First-principles data

compound & system & method & remark & result & experiment \\
\hline
coherent rutile TiO₂/GeO₂ multilayer with periodic (001) stacking & 3 and 3 cation planes in turn, stress-free, space group Amm2, the ideal rutile cell's axes a ≤ b & r2SCAN+rVV10 & not checked against measurements & lattice constant a 4.488 Å; lattice constant b 4.488 Å; lattice constant c 2.930 Å; volume per formula unit 29.51 Å³; largest deviation of a cell angle from 90° 0.3 degrees & - \\
perovskite-phase SrTiO₃ with La occupying 1 of the Sr sites and Al occupying 1 of the Ti sites in 4 formula units & lowest arrangement found, (110) film at 0% biaxial strain, space group P1, pseudocubic axes a ≤ b & r2SCAN+rVV10 & not checked against measurements; for one orientation of the dopants; its symmetry isn't settled & lattice constant a 3.861 Å; lattice constant b 3.861 Å; lattice constant c 3.865 Å; volume per formula unit 57.62 Å³; mean bond angle at the anions that join octahedra 172.1 degrees; largest deviation of a cell angle from 90° 0.1 degrees & - \\
layered hexagonal Ga₀.₇₅Sc₀.₂₅N alloyed with Al (16.7% of the cation sublattice), flat layers imposed & stress-free, one quasi-random Ga28Sc12Al8N48 cell & LDA & - & lattice constant a 3.387 Å; lattice constant c 4.444 Å & - \\
AuCu3-type LaPb₃ & - & RPBE & - & lattice constant a 5.038 Å & a = 4.903 Å \\
Al₀.₇₅Sc₀.₂₅N in the sodium chloride structure with Be occupying 12.5% of the cation positions and 4.17% of the N positions left vacant to balance the charge & stress-free, one quasi-random Al30Sc12Be6N46 cell & LDA & not checked against measurements & lattice constant a 4.143 Å & - \\
nitrogen-doped polar orthorhombic ZrO₂ (space group Pca2_1), N on 3.12% of anion sites, compensating V_O on 1.56% of O sites & (111) film at +2% biaxial strain, Zr32O61N2 cell & LDA & not checked against measurements & lattice constant a 5.249 Å; lattice constant b 5.065 Å; lattice constant c 5.073 Å & - \\
γ-titanium aluminide & - & RPBE & - & lattice constant a 2.8462 Å; lattice constant c 4.1058 Å & TiAl (tetragonal P4/mmm): a = 2.831, c = 4.067 Å (phase in multiphase Ta-doped Ti-Al alloy, XRD Rietveld refinement) \\
polar orthorhombic (Pca21) ZrO₂ with Al on 6.25% of the cation sites and compensating vacancies on 1.56% of the O sites & (001) film at -2% biaxial strain, one quasi-random Zr30Al2O63 cell & LDA & not checked against measurements & lattice constant a 5.086 Å; lattice constant b 4.900 Å; lattice constant c 5.087 Å & - \\
coherent rutile TiO₂/HfO₂ multilayer with periodic (100) stacking & 2 and 2 cation planes in turn, stress-free, space group Pc, the ideal rutile cell's axes & r2SCAN+rVV10 & not checked against measurements & lattice constant a 4.698 Å; lattice constant b 4.692 Å; lattice constant c 3.124 Å; volume per formula unit 34.44 Å³; largest deviation of a cell angle from 90° 0.1 degrees & - \\
wurtzite Al₀.₆₇Sc₀.₃₃N with Ca on 4.17% of the cation sites and O on 4.17% of the anion sites & stress-free, one quasi-random Al30Sc16Ca2N46O2 cell & HSE06 & not checked against measurements & lattice constant a 3.304 Å; lattice constant c 4.953 Å & - \\
rutile cell of 8 TiO₂ formula units with substitution of 2 Sc for Ti and 2 Cl for O & lowest arrangement found, stress-free, space group Imma, the ideal rutile cell's axes a ≤ b & LDA & not checked against measurements & lattice constant a 4.742 Å; lattice constant b 4.742 Å; lattice constant c 3.058 Å; volume per formula unit 34.18 Å³; largest deviation of a cell angle from 90° 6.1 degrees & - \\
anatase TiO2 with 1 Sb for Ti and 1 N for O in 8 formula units & lowest arrangement found, stress-free, space group Cm, the ideal anatase cell's axes a ≤ b & PBEsol & not checked against measurements & lattice constant a 3.788 Å; lattice constant b 3.801 Å; lattice constant c 9.701 Å; volume per formula unit 34.92 Å³ & - \\